HSE06 run on Fr3HBr2 in P-3m1, #164 finished: average volume per atom = 47.0 Å3/atom
PBEsol run on nickel monosilicide (NiSi) in Pmmn, #59 finished: average volume per atom = 11.3 Å3/atom [observed: NiSi (Pnma): volume = 12.09 Å³/atom (diffraction)]
EAM (force field) run on Al3W in P4/mmm, #123 finished: average volume per atom = 16.9 Å3/atom
rev-vdW-DF2 run on Tl4AgBr3I2 in C2/m finished: average volume per atom = 36.6 Å3/atom
PET-MAD-S 1.6 (machine-learned potential) run on AcCsTeSe in R3m, #160 finished: average volume per atom = 41.8 Å3/atom
LDA run on Al4ZnAs4S in R3m, #160 finished: average volume per atom = 21.6 Å3/atom
r2SCAN run on LiCu2Si in Fm-3m finished: average volume per atom = 11.6 Å3/atom [observed: volume = 12.04 Å³/atom (diffraction)]
PBEsol run on Ge5Si in I-4m2, #119 finished: average volume per atom = 22.3 Å3/atom